Experimentally, LaS (Fm-3m) has a volume of 25.08 Å³/atom (diffraction). r2SCAN gives NaCl-type LaS a volume of 26 A^3/atom. r2SCAN+D3(BJ)-ATM predicts that C18H8N4Se2 (space group #12) has a volume of 11 A^3/atom.